DFT results

DFT-PBEsol gives SrTiO3 [P4/mbm] a formation energy from the elements of -3.24 eV/atom. In experiments on SrTiO3 (Pm-3m), the formation enthalpy is -1671 kJ/mol (298 K, Kubaschewski's thermochemical tables). DFT-PBE gives ordered Mg0.5Hg0.5Te [P3m1] a formation energy from the elements of -0.51 eV/atom. DFT-PBEsol gives Co2Pd2GeSi3 [Pm] a formation energy from the elements of -0.58 eV/atom. DFT (LDA) gives MgCd7S6Se2 [P3m1] (remark: doubtful: it includes the strain energy of another functional's geometry) a formation energy from the elements of -0.71 eV/atom. DFT-PBE gives MgZn3O4 [R3m] a formation energy from the elements of -1.67 eV/atom. MACE-MPA-0 (machine-learned potential) predicts that ordered Cd0.75Hg0.25Te [Pm] has a formation energy from the elements of -0.42 eV/atom. PBE+U predicts that MnZnTe3O8 [C2] has a formation energy from the elements of -1.67 eV/atom. SCAN gives rock-salt HfC (remark: doubtful: it includes the strain energy of another functional's geometry) a formation energy from the elements of -1.09 eV/atom. Experiment gives it a formation enthalpy of -230.3 kJ/mol (B1, 298 K).